Formula; Space group; Case; Method; Remark; Result; lab value
Y2Co4SiGe; C2/m; 2 + 2 superlattice; SevenNet-0 (machine-learned potential); -; B0 135 GPa; -
Ag2BrI; -; sheet, double layer, 180° relative rotation, I facing a hollow of the other layer; rev-vdW-DF2; doubtful; CBM depth below vacuum 5.09 eV; -
Ca2Mg4Se3S3; P2/m; SL with (m, n) = (1, 1); HSE06 hybrid DFT; doubtful; CBM effective mass 0.42 m₀; -
HfZrGa2Sn4; Cmmm; 1 + 1 superlattice; DFT (PBEsol); -; volume 21.0 Å3/atom; -
SrZnIn2Pb; I4mm; -; GAM; -; density of states within about 0.4 eV of the Fermi energy 0.437 states/eV per atom; -
Sr2InSi; Amm2; -; DFT (PBEsol); -; "reflectance R at λ = 589 nm 45.94 %; index of refraction n for 589 nm light 3.061; extinction coefficient at 589 nm 2.482; index of refraction n for 193 nm light 1.016; extinction coefficient at 193 nm 1.753"; -
bcc Cr; -; -; r2SCAN meta-GGA; -; volume 11.2 Å3/atom; volume = 11.99 Å³/atom (diffraction)
Mn2Ga2Se5; -; sheet, 2L, θ = 180°, Se aligned over a deeper Se atom; DFT-LDA; doubtful; vacuum work function 4.37 eV; -